Calculated properties

| Crystal | Symmetry | System | lab value | Theory | Result |
|---|---|---|---|---|---|
| Hf₂PtS₅Se | P3m1 | - | - | r2SCAN+D3(BJ) | unit-cell edge length a 3.616 Å; c-axis lattice parameter 17.10 Å; density ρ 6.786 g/cm^3; average nearest-neighbor distance 2.502 Å; minimum first-shell coordination distance d_min of Se 2.651 Å; largest Se–ligand distance in the first coordination shell 2.651 Å |
| Sc₃HfZr₂Ni₆ | C2/m | (001) biaxial strain, ε = +2% | - | DFT (r2SCAN) | unit-cell edge length a 9.214 Å; lattice parameter b 6.424 Å; c-axis lattice parameter 6.975 Å; density ρ 7.261 g/cm^3; average nearest-neighbor distance 2.664 Å; minimum first-shell coordination distance d_min of Hf 2.665 Å |
| Zr₄Si₂CN | P3̄m1 | - | - | DFT (r2SCAN) | unit-cell edge length a 3.294 Å; c-axis lattice parameter 13.49 Å; density ρ 5.859 g/cm^3; average nearest-neighbor distance 2.426 Å; minimum first-shell coordination distance d_min of Zr 2.286 Å; largest Zr–ligand distance in the first coordination shell 2.304 Å |
| La₄Cu₃Ge | Pmm2 | - | - | DFT (PBEsol) | unit-cell edge length a 4.148 Å; lattice parameter b 4.291 Å; c-axis lattice parameter 10.83 Å; density ρ 7.053 g/cm^3; average nearest-neighbor distance 2.808 Å; minimum first-shell coordination distance d_min of La 3.027 Å |
| Bi₅SbWO₁₂ | P1 | - | - | DFT (r2SCAN) | unit-cell edge length a 6.746 Å; lattice parameter b 6.765 Å; c-axis lattice parameter 6.888 Å; density ρ 8.685 g/cm^3; average nearest-neighbor distance 2.035 Å; minimum first-shell coordination distance d_min of Bi 2.127 Å |
| ZnIn2S2Se2 | P1 | at 4 GPa | - | hybrid DFT (HSE06) | unit-cell edge length a 5.448 Å; lattice parameter b 5.498 Å; c-axis lattice parameter 6.751 Å; density ρ 5.160 g/cm^3; average nearest-neighbor distance 2.393 Å; minimum first-shell coordination distance d_min of Se 2.437 Å |
| VS2 | R3m | -1.2% uniaxial strain along [1-100] | - | r2SCAN+D3(BJ) | unit-cell edge length a 3.144 Å; c-axis lattice parameter 17.99 Å; density ρ 3.693 g/cm^3; average nearest-neighbor distance 2.340 Å; minimum first-shell coordination distance d_min of S 2.339 Å; largest S–ligand distance in the first coordination shell 2.353 Å |
| InAl₄PAs₄ | Imm2 | - | - | hybrid DFT (HSE06) | unit-cell edge length a 4.044 Å; lattice parameter b 4.044 Å; c-axis lattice parameter 28.64 Å; density ρ 3.924 g/cm^3; average nearest-neighbor distance 2.459 Å |
| ordered Hg₀.₅Zn₀.₅Te | R3m | - | - | DFT (r2SCAN) | unit-cell edge length a 4.479 Å; c-axis lattice parameter 22.04 Å; density ρ 6.780 g/cm^3; average nearest-neighbor distance 2.700 Å |
| magnesium hexafluorostannate | Fm3̄m | at 8 gigapascals | - | DFT (r2SCAN) | unit-cell edge length a 7.671 Å; density ρ 3.781 g/cm^3; average nearest-neighbor distance 1.906 Å; minimum first-shell coordination distance d_min of Mg 1.902 Å; largest Mg–ligand distance in the first coordination shell 1.902 Å; relative volume change -7.664 % |
| chalcopyrite copper gallium diselenide | - | - | a = 5.618 Å, density 5.57 g/cm³ (chalcopyrite, X-ray density, X-ray diffraction) | DFT (r2SCAN) | unit-cell edge length a 5.610 Å; c-axis lattice parameter 11.10 Å; density ρ 5.536 g/cm^3; average nearest-neighbor distance 2.415 Å; average distance d_avg from Ga to the 4 nearest atoms 2.432 Å |
| Zn₃SiGe₂P₆ | C2 | - | - | DFT (r2SCAN) | unit-cell edge length a 12.18 Å; lattice parameter b 5.341 Å; c-axis lattice parameter 7.648 Å; density ρ 3.937 g/cm^3; average nearest-neighbor distance 2.311 Å; conventional unit-cell parameter β 109.7 deg |
| MoGaSb | I4mm | - | - | DFT (r2SCAN) | unit-cell edge length a 3.461 Å; c-axis lattice parameter 8.617 Å; density ρ 9.249 g/cm^3; average nearest-neighbor distance 2.769 Å; average distance d_avg from Ga to the 10 nearest atoms 2.848 Å |
| Zr3Sc3Ru2Pd4 | I4/mmm | +0.8% biaxial strain in the (110) plane | - | DFT (r2SCAN) | unit-cell edge length a 4.609 Å; c-axis lattice parameter 20.26 Å; density ρ 8.000 g/cm^3; average nearest-neighbor distance 2.837 Å; minimum first-shell coordination distance d_min of Sc 2.823 Å; largest Sc–ligand distance in the first coordination shell 3.434 Å |
| magnesium carbonate | P321 | -1% strain applied along the [0001] axis | unstrained MgCO3 (R-3c): density 2958 kg/m³ (293 K) | DFT (r2SCAN) | unit-cell edge length a 4.625 Å; c-axis lattice parameter 7.538 Å; density ρ 3.008 g/cm^3; average nearest-neighbor distance 1.451 Å; minimum first-shell coordination distance d_min of Mg 2.085 Å; largest Mg–ligand distance in the first coordination shell 2.126 Å |
| SrCu₂O₄ | I4₁/a | - | - | DFT (r2SCAN) | unit-cell edge length a 5.953 Å; c-axis lattice parameter 9.464 Å; density ρ 5.519 g/cm^3; average nearest-neighbor distance 1.934 Å |